DFT results

Calculations on tetragonal BaLaCa2Pt in P4/mmm, #123 with DFT (PBEsol) yield a ΔEf of -0.43 eV atom⁻¹. Calculations on W2TaMo3 in P2/m with DFT-LDA yield a ΔEf of -0.07 eV atom⁻¹. With HSE06 hybrid DFT, we obtain for trigonal Ge2S2SeTe in P3m1, #156 (remark: doubtful: it includes the strain energy of another functional's geometry) a ΔEf of -0.07 eV atom⁻¹. With r2SCAN meta-GGA, we obtain for tetragonal Zr2PdSb3 in P-4m2, #115 a ΔEf of -0.67 eV atom⁻¹. Calculations on tetragonal In2SbTe in P4/mmm, #123 with rSCAN yield a ΔEf of -0.23 eV atom⁻¹. Calculations on LaGa2Sb in P4/mmm with r²SCAN+SOC yield a ΔEf of -0.60 eV atom⁻¹. Calculations on tetragonal NbRh2Al3 in P4/mmm, #123 with optPBE-vdW yield a ΔEf of -0.81 eV atom⁻¹. With r2SCAN meta-GGA, we obtain for tetragonal Ti2MoGa in P4/mmm, #123 a ΔEf of -0.42 eV atom⁻¹. With DFT (PBEsol), we obtain for cubic Mn2FeZn in F-43m, #216 (remark: doubtful) a ΔEf of 0.12 eV atom⁻¹. With r2SCAN meta-GGA, we obtain for rhombohedral Bi2Sc2AlN5 in R3m, #160 a ΔEf of -0.62 eV atom⁻¹. Calculations on orthorhombic BiInSb2Te6 in Imm2, #44 with optB86b-vdW (remark: doubtful: it includes the strain energy of another functional's geometry) yield a ΔEf of -0.09 eV atom⁻¹. Calculations on tetragonal Ca2SbH in P4/nmm, #129 with DFT (PBEsol) yield a ΔEf of -0.94 eV atom⁻¹. With vdW-DF3-opt1, we obtain for orthorhombic strontium disilicide in Pnma, #62 (remark: doubtful: it includes the strain energy of another functional's geometry) a ΔEf of -0.37 eV atom⁻¹. In experiments on SrSi2 (I41/amd), the formation enthalpy is -120.9 kJ/mol (298 K, Knudsen effusion mass spectrometry and weight loss). Calculations on orthorhombic Cs2Mn4Se3S in Amm2, #38 with optB86b-vdW (remark: not the ground state; doubtful: it includes the strain energy of another functional's geometry) yield a ΔEf of -0.59 eV atom⁻¹. Calculations on WTiZrSnS8 in P-1 with r²SCAN+D3(BJ)-ATM yield a ΔEf of -1.12 eV atom⁻¹. With DFT (PBEsol), we obtain for monoclinic HfZr2Zn3Al6 in C2/m, #12 a ΔEf of -0.47 eV atom⁻¹. With MACE-MPA-0 (machine-learned potential), we obtain for HfPtAg in I4mm a ΔEf of -0.67 eV atom⁻¹. Calculations on orthorhombic Ga4AlAs5 in Imm2, #44 with DFT (PBEsol) yield a ΔEf of -0.34 eV atom⁻¹. Calculations on orthorhombic TaW2MoP4 in Amm2, #38 with r2SCAN meta-GGA yield a ΔEf of -0.65 eV atom⁻¹. With r²SCAN+rVV10, we obtain for orthorhombic BaAu2P4 in Fddd, #70 a ΔEf of -0.57 eV atom⁻¹. With r2SCAN meta-GGA, we obtain for orthorhombic CaLaSi2 in Pmc2_1, #26 a ΔEf of -0.69 eV atom⁻¹. With vdW-DF3-opt1, we obtain for tetragonal TaAu in P4/nmm, #129 a ΔEf of -0.11 eV atom⁻¹. Calculations on V3C2N in Immm with rVV10 (remark: doubtful: it includes the strain energy of another functional's geometry) yield a ΔEf of -0.64 eV atom⁻¹. With HSE06 hybrid DFT, we obtain for hexagonal HfTiCSb in P-6m2, #187 a ΔEf of -0.80 eV atom⁻¹. With r²SCAN+rVV10, we obtain for tetragonal rubidium tetrachlorochromate(II) in I4/mmm, #139 a ΔEf of -1.98 eV atom⁻¹. With r2SCAN meta-GGA, we obtain for tetragonal BaSrCu2S2F2 in P4mm, #99 a ΔEf of -2.30 eV atom⁻¹. With r2SCAN meta-GGA, we obtain for tetragonal ZrTiPt in P4/nmm, #129 a ΔEf of -0.76 eV atom⁻¹. With PET-OMAD-S (machine-learned potential), we obtain for orthorhombic WMoRu3Ag3 in Amm2, #38 a ΔEf of 0.40 eV atom⁻¹. Calculations on tetragonal KNaCdSnS4 in I-4, #82 with vdW-DF-cx (remark: doubtful: it relaxed to a cell whose proportions differ from the given one's by over 8%) yield a ΔEf of -0.98 eV atom⁻¹. Calculations on rhombohedral Ga5P4Bi in R3m, #160 with MS0 yield a ΔEf of -0.26 eV atom⁻¹. Calculations on WMoPd4 in P4/mmm with PET-OMAD-S (machine-learned potential) yield a ΔEf of -0.09 eV atom⁻¹. Calculations on RuPt2RhAl2 in P-4m2 with r²SCAN+SOC yield a ΔEf of -0.20 eV atom⁻¹.